Calculated properties

Within DFT-r2SCAN, cubic Hf3Zr3N in Fd-3m, no. 227 is found to have a K_0 of 114 GPa.

orthorhombic TbTeI in Pmmn, no. 59 was studied in the study of doping limits (r2SCAN+rVV10, against HSE06's band edges), where its n-type doping limit below the CBM equals -0.51 eV and its p-type pinning level E_pin − E_VBM equals 0.39 eV.

orthorhombic Zr3Cu4Ge4 in Immm, no. 71 was studied in DFT-PBEsol, where its magnetic moment equals 0.00 μ_B/atom.

Within DFT-r2SCAN, hexagonal antiperovskite Ba3SbN (temperature: 300, doping: 20) is found to have a Fermi surface complexity factor at 300 K for an electron concentration of 10²⁰ cm⁻³ of 2.2, a peak σS² along the most favorable axis relative to σS² along the least favorable axis at equal n-type doping (300 K) of 3.1, a Fermi surface complexity factor at 300 K for a hole concentration of 10²⁰ cm⁻³ of 1.1 and a thermoelectric power factor (PF) anisotropy ratio, best/worst axis, with hole doping optimised for the best axis (T = 300 K) of 1.5.

Within DFT-PBEsol, cubic Al5Se8 in F-43m, no. 216 is found to have a density of 4.57 g/cm^3, a decomposition energy (negative if stable) of 55 meV atom⁻¹ and an electronic DOS g(E_F) of 0.57 per eV per atom.

The S interstitial in rock-salt CaO was studied in r2SCAN, against HSE06's band edges, where its donor transition level below the conduction band minimum equals 4.22 eV, its acceptor ionization energy ΔE_A from the valence band edge equals 4.05 eV and its deepest defect level measured from the nearest band edge equals 1.26 eV.

Within r2SCAN+U+rVV10, the (01-12) facet of rhombohedral NiGe(BO3)2 in R-3, no. 148 is found to have a surface energy σ of 1.41 J m⁻².

Within DFT-r2SCAN, monoclinic Dy5SiS5 in C2/m, no. 12 is found to have an E_f of -2.13 eV/atom.

The (101) surface of Ta5W in C2/m was studied in DFT-r2SCAN, where its workfunction equals 4.86 eV.

Within r2SCAN+rVV10, the (001) facet of tetragonal CuCd2AlTe4 in I-42m, no. 121 is found to have a surface energy σ of 0.53 J m⁻².

Within DFT-r2SCAN, GeSiS4 in I-4 is found to have a hydrogenic donor binding energy of 295.2 meV, a donor Bohr radius of 3.3 Å, a hydrogenic acceptor level depth E_A − E_V of 364.9 meV, a hydrogenic acceptor radius of 2.7 Å and a static permittivity ε_s in the screened Coulomb potential of a point charge of 7.6.

Within DFT-r2SCAN, tetragonal K4Nb3O10 in I4/mmm, no. 139 (remark: the magnetic order is undecided) is found to have a magnetic moment of 0.06 μ_B/atom.

Within r2SCAN+rVV10, ScHf2N3 in P-3m1 is found to have a mean atomic volume of 11.4 Å³/atom.

Within DFT-r2SCAN, rhombohedral Lu2Co3Al in R-3m, no. 166 (remark: the magnetic order is undecided) is found to have a magnetic moment of 0.64 μ_B/atom.

The (211) facet of B2 ZrOs was studied in DFT-r2SCAN, where its workfunction equals 3.38 eV.

cubic Laves phase CaPt2 was studied in r2SCAN+rVV10, where its density equals 12.91 g/cm^3, its decomposition energy (negative if stable) equals -110 meV atom⁻¹, its cohesive energy per atom equals 5.81 eV/atom and its electronic DOS g(E_F) equals 0.69 per eV per atom.

Within DFT-r2SCAN, monoclinic BaPt2Pb2 in P21/m, no. 11 is found to have an E_f of -0.66 eV/atom.

The (111) surface of MnPt6Cu in Fm-3m was studied in DFT-r2SCAN, where its surface energy σ equals 1.66 J m⁻².

monoclinic Cu2GeSe3 in Cc, no. 9 was studied in DFT-HSE06, where its mean atomic volume equals 21.9 Å³/atom. In the lab, it shows a volume of 21.48 Å³/atom (293 K, diffraction).

Zn2TeSe in R3m was studied in QSGW, where its computed bandgap equals 2.27 eV. Measurements on ZnSe0.5Te0.5 (alloy, F-43m) find a band gap of 2.12 eV.

tetragonal TaNi2Ru in P4/mmm, no. 123 was studied in DFT-r2SCAN, where its mean atomic volume equals 12.9 Å³/atom.

Within DFT-r2SCAN, rhombohedral Mg6Al7 in R-3m, no. 166 is found to have a degree of current spin polarization (negative when minority-spin dominated) of 0.00 %, a lowest plasma frequency ω_p along any direction of 5.35 eV, a highest Drude plasma frequency along any direction of 7.01 eV, a ρλ figure of merit of 11.4 10⁻¹⁶ Ω m², a minimum ρλ over the transport axes of 10.1 10⁻¹⁶ Ω m² and a (ρλ)_max (worst axis) of 15.0 10⁻¹⁶ Ω m².

Within DFT-r2SCAN, the (0001) surface of Mn5Si3-type Zr5Si3 in P63/mcm is found to have a hydrogen adsorption energy calculated with the r²SCAN functional of -1.58 eV.

Within DFT-r2SCAN, B2 FeBe (nonmagnetic calculation) is found to have an E_f of 0.28 eV/atom.

Within r2SCAN+D4, Sc2TeI2 in R-3m is found to have a computed bandgap of 0.00 eV.

δ-Sb2Te was studied in vdW-DF-cx, where its magnetic moment equals 0.00 μ_B/atom.

The (111) facet of B19 NbPt was studied in DFT-r2SCAN, where its workfunction equals 4.44 eV.

Within Boltzmann equation in r2SCAN, L12 DyAl3 (temperature: 300) (remark: without scattering by electrons; metallic, and in good metals electrons carry most of the heat; the lattice part leaves out scattering by electrons, so may be too high) is found to have an average κ_L at 300 K (BTE, r2SCAN) of 12.02 W/(m·K), a κ_lat along the lowest-conductivity axis (T = 300 K, BTE, r²SCAN) of 12.02 W/(m·K) and a κ_L,max/κ_L,min at 300 K (r2SCAN, BTE) of 1.00.

Within DFT-r2SCAN, a neutral Ga vacancy in Pd4Cu3Ga2 in P-3m1 (Ga-rich) is found to have a defect formation energy of 2.20 eV.

Ti2Sn in P63/mmc was studied in DFT-r2SCAN, where its shear elastic modulus equals 67 GPa and its Young's modulus of elasticity equals 169 GPa.

The (001) surface of gamma-Nb4N3 in I4/mmm was studied in DFT (LDA), where its surface energy σ equals 2.11 J m⁻².

The (101) facet of monoclinic Hg3SeS2 in C2, no. 5 was studied in DFT-r2SCAN, where its surface energy σ equals 0.22 J m⁻².